Calculated properties

- 1T-HfS2 [P-3m1]: CHGNet 0.3.0+D3(BJ) (machine-learned potential) (remark: without LO-TO splitting) highest zone-center phonon frequency 303 cm⁻¹ [measured: highest zone-centre phonon = 337.4 cm⁻¹ (1T, single crystal, 300 K, Raman scattering)]
- Sc2GeSiO7 [Cm]: SevenNet-l3i5 (machine-learned potential) (remark: without LO-TO splitting) highest zone-center phonon frequency 1038 cm⁻¹
- rock-salt zirconium mononitride [Fm-3m], -1% equibiaxial strain in (001): DFT (PBEsol) (remark: without LO-TO splitting) highest zone-center phonon frequency 529 cm⁻¹
- MgCdSe2 [P63mc]: PET-MAD-S 1.6 (machine-learned potential) (remark: without LO-TO splitting) highest zone-center phonon frequency 323 cm⁻¹
- Nb2Mo2Se7Te [Pm]: GFN1-xTB (tight binding) (remark: doubtful: it relaxed to a cell whose proportions differ from the given one's by over 8%; without LO-TO splitting) highest zone-center phonon frequency 284 cm⁻¹
- Ba2NbTiO6 [P4/mmm]: MACE-MPA-0 (machine-learned potential) (remark: without LO-TO splitting) highest zone-center phonon frequency 463 cm⁻¹
- caesium calcium bromide (CsCaBr3) [Pm-3m], in the unit cell of CsPbBr3: MACE-MPA-0 (machine-learned potential) (remark: without LO-TO splitting) highest zone-center phonon frequency 116 cm⁻¹
- Ge5C3 [Amm2]: DFT (PBE) (remark: without LO-TO splitting) highest zone-center phonon frequency 714 cm⁻¹
- Sb3AgSn [Cm]: PET-OMat-S (machine-learned potential) (remark: without LO-TO splitting) highest zone-center phonon frequency 126 cm⁻¹
- SnSi9 [I-4], in the unit cell of GeSi9: GFN1-xTB (tight binding) (remark: without LO-TO splitting) highest zone-center phonon frequency 477 cm⁻¹
- TaNbC2 [P4/mmm]: DFT (PBEsol) (remark: without LO-TO splitting) highest zone-center phonon frequency 611 cm⁻¹
- vacancy-ordered double perovskite cesium hexachlorotitanate, at a pressure of 6 GPa: PET-OMat-S+D3(BJ) (machine-learned potential) (remark: without LO-TO splitting) highest zone-center phonon frequency 345 cm⁻¹
- Pb2SSe [P4/mmm], +3% [001] uniaxial strain: WC (remark: without LO-TO splitting) highest zone-center phonon frequency 99 cm⁻¹
- InGaAlSb3 [P3m1], +1.2% [11-20] uniaxial strain: DFT (PBEsol) (remark: without LO-TO splitting) highest zone-center phonon frequency 310 cm⁻¹
- hexagonal-diamond Ge [P63/mmc], +2.4% biaxial strain in the (0001) plane, other dimensions held: DFT (PBE) (remark: without LO-TO splitting) highest zone-center phonon frequency 269 cm⁻¹ [measured: unstrained Ge (4-layer polytype, P63/mmc): highest zone-centre phonon = 299 cm⁻¹ (powder, Raman)]
- greenockite (cadmium sulphide), -2.4% (0001) biaxial strain, out-of-plane dimension fixed: DFT-LDA (remark: without LO-TO splitting) highest zone-center phonon frequency 324 cm⁻¹ [measured: CdS (F-43m): highest zone-centre phonon = 246 cm⁻¹ (film, 4.1 nm, 100 K, in situ resonant Raman)]
- InGaN2 [R-3m], in the unit cell of InAlN2: DFT (PBE) (remark: without LO-TO splitting) highest zone-center phonon frequency 593 cm⁻¹
- tantalum arsenide (TaAs) [I41md]: r2SCAN meta-GGA (remark: without LO-TO splitting) highest zone-center phonon frequency 258 cm⁻¹ [measured: highest zone-centre phonon = 260.9 cm⁻¹ (non-centrosymmetric body-centred tetragonal, single crystal, 300 K, polarized Raman scattering)]
- FeSi-type ruthenium monosilicide [P213], +3% (001) biaxial strain, out-of-plane dimension fixed: PET-MAD-S 1.6 (machine-learned potential) (remark: without LO-TO splitting) highest zone-center phonon frequency 383 cm⁻¹
- Y6InGaC2 [Fm-3m]: PET-MAD-S 1.6 (machine-learned potential) (remark: without LO-TO splitting) highest zone-center phonon frequency 522 cm⁻¹
- Ge3N4 [P31c], at 4 GPa: DFT (PBEsol) (remark: without LO-TO splitting) highest zone-center phonon frequency 898 cm⁻¹ [measured: Ge3N4 (Fd-3m) at ambient pressure: highest zone-centre phonon = 854 cm⁻¹ (polycrystal, Raman)]
- TiZr2VN4 [P4mm]: MACE-MPA-0 (machine-learned potential) (remark: without LO-TO splitting) highest zone-center phonon frequency 604 cm⁻¹
- Ga2AsSb [P3m1]: PET-MAD-S 1.6 (machine-learned potential) (remark: without LO-TO splitting) highest zone-center phonon frequency 253 cm⁻¹
- β-beryllia, +2% (001) biaxial strain, out-of-plane dimension fixed: r2SCAN meta-GGA (remark: without LO-TO splitting) highest zone-center phonon frequency 973 cm⁻¹ [measured: unstrained BeO (bromellite, P63mc): highest zone-centre phonon = 1097 cm⁻¹ (Raman)]